According to r²SCAN, In2YCsCl6 [R3] has a lattice parameter a of 8.019 angstrom and a c-axis length of 19.03 angstrom.
According to r²SCAN, silver at the gold position (next to 8 Au and 4 Mo) in Au2NiMo [P4mm] (substituted fraction x = 1/16) (remark: doubtful: the cells may differ in a second way, such as a distortion that only some of them made, so their differences needn't come from the stated change) has a lattice parameter a of 2.769 angstrom, a c-axis length of 7.919 angstrom, an average bond length at the dopant site (12 nearest neighbors) of 2.865 angstrom and a relative change in volume per atom of 0.204 %.
At the PBEsol level, a neutral zirconium-on-platinum antisite in InPdPtZr [F-43m] (supercell of 32 atoms) shows an electronic DOS in a window of about ±0.4 eV centered on the Fermi energy of 0.635 states/eV per atom.
According to r²SCAN, a neutral native phosphorus interstitial in Al2In4NP5 [Pm] (supercell size: 24 atoms, reference: pure elements) has a defect formation energy of 1.97 eV.
According to HSE06, the (0 0 1) facet of AlVF5 [Immm] (3.8 Å thick film) has an E_vac − E_CBM of 5.61 eV.
According to LDA, the (1 1 0) facet of CsO [Cmce] (10.6 Å thick film) has an ionisation energy of 1.85 eV.
At the PBEsol level, Au3Pt [P4/mmm] shows a volume of 16.7 Å³/atom.
In experiments on InAgS2 (I-42d), the band gap is 1.9 eV (chalcopyrite, 298 K, low-temperature form). At the RS-DDH level, chalcopyrite InAgS2 shows a calculated largest Eg near the Fermi energy of 1.497 eV and a calculated highest occupied to lowest unoccupied eigenvalue gap of 1.497 eV.
At the r2SCAN+rVV10 level, double perovskite TaInBa2O6 shows a calculated largest Eg near the Fermi energy of 4.801 eV and a calculated highest occupied to lowest unoccupied eigenvalue gap of 4.801 eV.
When Fe3LaSr2O9 (phase not stated) is measured, the ordered moment is 2.8 μB (for Fe, Fe5+ site, charge-ordered state, approximate, neutron diffraction). At the PBEsol level, Fe3LaSr2O9 [P-3m1] shows an electronic DOS in a window of about ±0.4 eV centered on the Fermi energy of 0.327 states/eV per atom, a spin polarization around the Fermi energy of -50.89 % and a maximum local spin moment of 2.684 μB.
According to r²SCAN, a neutral native aluminum interstitial in Al2MgSe4 [I-4] (supercell of 35 atoms) has a maximum displacement of a host atom from its unrelaxed position of 0.551 angstrom.
According to HISS, a (10-10)-cut slab of Zn6Zr2Sc (approximately 13 Å in thickness, {11-20}-oriented in the parent hexagonal frame, lithium in place of the outermost zinc) has an electron work function of 4.18 eV.
At the CAM-B3LYP level, I substituting for Br (site 2 of 2) in Cs2TaSBr5 [I4mm] (1 in 20) shows a calculated largest Eg near the Fermi energy of 5.585 eV and a calculated highest occupied to lowest unoccupied eigenvalue gap of 5.585 eV.
According to BEEF-vdW, Al8Ir2Ti [Immm] (remark: doubtful: the average over energy may be far from the value at the Fermi level itself, and can even change the other way) has an electronic DOS in a window of about ±0.4 eV centered on the Fermi energy of 0.354 states/eV per atom.
According to r2SCAN+SOC, Bi3Pd2Sr2 [C2/m] (remark: doubtful: it includes the strain energy of another functional's geometry) has a formation energy from the elements of -0.60 eV/atom.
At the PBEsol level, a neutral interstitial hydrogen atom in ZnRu5Ta4 [P4/mmm] (supercell size: 40 atoms, reference: pure elements) shows a defect formation energy of 0.28 eV.
At the HSE06 level, Cd substituting for Tl in KTlO2 [R-3m] (1 in 13) shows a calculated largest Eg near the Fermi energy of 1.517 eV, a calculated highest occupied to lowest unoccupied eigenvalue gap of 0.357 eV, a total spin moment per cell of 1 μB and a maximum local spin moment of 0.138 μB.
At the MGGAC level, a neutral Ti vacancy (site 1 of 2) in NaLaTi2O6 [R3] (40-atom cell) shows a total spin moment per cell of 4 μB and a maximum local spin moment of 0.734 μB.
According to HSE06, the (110) surface of Nb2VMo [F-43m] (6.7 Å film) (remark: doubtful: it includes the strain energy of another functional's geometry) has a surface energy of 2.61 J/m².
At the SevenNet-0 (machine-learned potential) level, the (11-20) facet of La2UO6 [P-3m1] (3.9 Å thick film) shows a surface energy of 0.51 J/m².
According to PBEsol, SrCo3Rh2P2 [Cm] has an electronic DOS in a window of about ±0.4 eV centered on the Fermi energy of 0.987 states/eV per atom, a Voigt–Reuss–Hill shear modulus of 78.26 GPa, a polycrystalline Young's modulus (Hill) of 201.3 GPa, a highest Gamma-point phonon wavenumber of the calculated cell of 427.9 1/cm, an excess enthalpy over a mechanical mixture of Immm SrRh5P2 and Immm SrCo5P2 of 16.61 meV per atom and a VRH Poisson's ratio of 0.286.
At the vdW-DF-C09 level, TiNi6SiGe3 [P-6m2] shows an electronic DOS in a window of about ±0.4 eV centered on the Fermi energy of 0.596 states/eV per atom.
At the HSE06+D3(BJ) level, NbSnTeS2Se [Cm] (remark: doubtful: it includes the strain energy of another functional's geometry) shows a formation energy from the elements of -0.57 eV/atom.
According to SevenNet-l3i5 (machine-learned potential), ZrHf3Pb2Ba2O12 [P-4m2] has a formation energy from the elements of -2.92 eV/atom.
According to PBEsol, a (10-10)-cut slab of GaSc3 (thickness ≈ 11 Å, Fe substituted for the outermost Sc) has a ⟨dNN⟩ of 2.664 angstrom, an out-of-plane distance between the outermost atoms of 7.559 angstrom and a nearest-neighbor distance between a substituted site and the rest of the film of 2.489 angstrom.
According to r2SCANh, silver at the calcium position in RuLa2CaO6 [P21/c] (substituted fraction x = 1/4) (remark: doubtful: the run may have ended in a false, metastable or unconverged electronic or spin state) has a calculated largest Eg near the Fermi energy of 0.523 eV and a calculated highest occupied to lowest unoccupied eigenvalue gap of 0.000 eV.
Experiment gives Pt3Ti (P-3m1) a volume of 14.61 Å³/atom (diffraction). According to MEAM (force field), Pt3Ti [I4/mmm] has a volume of 15.3 Å³/atom.
At the PBEsol level, the (1 0 0) facet of TlFe2Se2 [I4/mmm] (3.6 Å thick film) shows an electron work function of 4.19 eV.
According to r²SCAN, AlBa2SbO6 [Fm-3m] has a lattice parameter a of 7.968 angstrom.
According to WC, the (11-20) facet of Ga5N2As2Sb [R3m] (5.6 Å thick film) has an ionisation energy of 4.88 eV.
At the AM05 level, a neutral native calcium interstitial in VCa6O8 [I4/mmm] (supercell of 30 atoms) (remark: doubtful: the average over energy may be far from the value at the Fermi level itself, and can even change the other way) shows an electronic DOS in a window of about ±0.4 eV centered on the Fermi energy of 0.207 states/eV per atom.
At the r²SCAN level, the (11-20) facet of Al4Ag3 [R-3m] (5.9 Å thick film) (remark: doubtful: the cells may differ in a second way, such as a distortion that only some of them made, so their differences needn't come from the stated change) shows an electron work function of 4.35 eV.